{"formula": "Fe3WCo2Ni2", "sg": "Cmm2", "xc": "MACE-MPA-0 (machine-learned potential)", "bulk modulus [GPa]": 188}
{"formula": "spinel hafnium(IV) nitride", "measured": "Hf3N4 (I-43d): volume 10.75 Å³/atom (diffraction)", "xc": "PET-OMat-S+D3(BJ) (machine-learned potential)", "volume [Å³/atom]": 13.1}
{"formula": "NiAs-type scandium monotelluride", "xc": "MACE-MPA-0 (machine-learned potential)", "volume [Å³/atom]": 25.6}
{"formula": "ilmenite magnesium metastannate", "case": "(0001) slab, film 4.8 angstroms in thickness", "xc": "MACE-MPA-0 (machine-learned potential)", "surface energy [J/m2]": 0.95}
{"formula": "Ge3C", "sg": "P-6m2", "case": "(11-20) slab, film 3.6 angstroms in thickness", "xc": "DFT (PBEsol)", "mean distance to the nearest neighbour [Å]": 2.055, "distance between the film's outermost nuclei [Å]": 3.218, "shortest distance between two atoms [Å]": 1.390}
{"formula": "Sc2InN3", "sg": "Immm", "xc": "PET-OMat-S (machine-learned potential)", "bulk modulus [GPa]": 179}
{"formula": "Au", "sg": "Fm-3m", "case": "(111) surface, 11.8 Å film", "measured": "Au (fcc, Fm-3m): mean surface energy 1.4 J/m² (solid surface tension)", "xc": "r2SCAN+D3(BJ)", "remark": "doubtful: it includes the strain energy of another functional's geometry", "surface energy [J/m2]": 1.28}
{"formula": "MoS2", "case": "In substituting for Mo in a sheet, 1 in 12", "xc": "HSE06 hybrid DFT", "largest spin moment on one atom [μB]": 0.424}
{"formula": "Ag2HfWS6", "sg": "R3", "case": "neutral antisite Hf on the Ag sublattice (6-fold site), pure-element reservoirs, 30-atom supercell", "xc": "DFT (PBE)", "defect formation energy [eV]": -4.28}
{"formula": "HfTe2", "sg": "P-3m1", "case": "sheet, 2 layers", "xc": "DFT-LDA", "cleavage energy [J/m2]": 0.31}
{"formula": "NaLaNi4Si2", "sg": "P-6m2", "case": "neutral native Na interstitial, supercell of 32 atoms", "xc": "r2SCAN meta-GGA", "density of states within about 0.4 eV of the Fermi level [states/eV per atom]": 0.591}
{"formula": "ZrPtSe4", "case": "two-dimensional structure", "xc": "HSE06 hybrid DFT", "calculated band gap [eV]": 0.63}